[MVS] monoclinic C4H8N2S3 (P21, #4), under 3 GPa pressure: calculated band gap = 1.77 eV
[LDA] ZrSe (P63/mmc): calculated band gap = 0.00 eV
[HSE06] tetragonal Ag2Bi2ZrO4Se2 (I4/mmm, #139), (001) biaxial strain, ε = +0.75%: calculated band gap = 1.32 eV
[HSEsol] RbGaBr6 (P1): calculated band gap = 3.37 eV
[HSE06] YNiAlGa (Cmc21): calculated band gap = 0.00 eV
[HSE06] RbUF6 (R-3): calculated band gap = 4.38 eV
[HSE06] tetragonal MnFe8Co3Pd4 (P4mm, #99): calculated band gap = 0.00 eV
[PBEsol] ScZrP2 (Fd-3m): calculated band gap = 0.00 eV
[HSE06] orthorhombic WAs2 (tungsten diarsenide) (Cmc21, #36), under uniaxial strain of -1.5% in the [001] direction, other dimensions fixed: calculated band gap = 0.00 eV
[r²SCAN] CV2 (Pbcn): calculated band gap = 0.00 eV; vs measured: VC0.5 (alloy, orthorhombic, Pbcn): band gap 0 eV (a metal, no gap)
[TASK] tetragonal K3AlF6 (tripotassium hexafluoroaluminate) (I4/m, #87): calculated band gap = 10.92 eV
[PBEsol] monoclinic Cd2Ge3O8 (C2/m, #12), uniaxially strained by -2.4% along [100]: calculated band gap = 1.72 eV
[LDA] tetragonal Pb2HfNbO6 (P4/mmm, #123): calculated band gap = 0.00 eV
[LDA] tetragonal TaPd7 (I4/mmm, #139): calculated band gap = 0.00 eV
[LDA] Ba2CoOsO6 (P4/mmm), P4/mmm order with 33% unlike pairs: calculated band gap = 0.00 eV
[HSE06] Pb3SnHgTe5 (R3m): calculated band gap = 0.41 eV
[r²SCAN] rhombohedral Ca4LiSn2 (R-3m, #166): calculated band gap = 0.00 eV
[SOGGA11] D019 Ti3In (P63/mmc), +1% biaxial strain in the (0001) plane: calculated band gap = 0.00 eV
[HSE06] orthorhombic AgCNS, (001) biaxial strain, ε = +1%: calculated band gap = 3.56 eV; vs measured: AgCNS (C2/c): band gap 3.4 eV (powder, nanostructure, diffuse reflectance)
[HSE06@PBE] β-beryllia: calculated band gap = 9.04 eV; vs measured: BeO (wurtzite, P63mc): band gap 10.6 eV
[r²SCAN] In4Sn4Bi3Sb (P-43m), at 1 GPa: calculated band gap = 0.00 eV
[MS1] KYHfTiO6 (F-43m), at 2 GPa: calculated band gap = 2.73 eV
[HSE06] BaSrNb4O12 (P2/m), -1.2% biaxial strain in the (100) plane: calculated band gap = 4.24 eV; vs measured: unstrained Sr0.5Ba0.5Nb2O6 (tetragonal tungsten bronze, P4bm): band gap 3.26 eV (ceramic, spectroscopic ellipsometry)
[optB86b-vdW+U] monoclinic C4H12CuN2O4 (P21/c, #14), under 0.5 GPa pressure: calculated band gap = 2.47 eV
[r²SCAN] tetragonal SrPbCo4C4 (I422, #97): calculated band gap = 0.00 eV
[N12-SX] Ru2GeSi (P21): calculated band gap = 0.75 eV; vs measured: RuSi0.5Ge0.5 (alloy, P213): band gap 0.2 eV (electrical transport)
[HSE06+D3] orthorhombic BiNO2F6 (Cmmm, #65): calculated band gap = 5.26 eV
[HSE06] TiZrW2C4 (P2/m): calculated band gap = 0.00 eV
[TASK] BiVH6 (R-3): calculated band gap = 0.52 eV
[revPBE0] orthorhombic MgHg2Zn2S5 (C2221, #20): calculated band gap = 2.47 eV
[PBEsol] triclinic C12H8Br2AuN4 (P-1, #2): calculated band gap = 0.00 eV
[r²SCAN] orthorhombic Rh5PtAl6 (Cmmm, #65): calculated band gap = 0.00 eV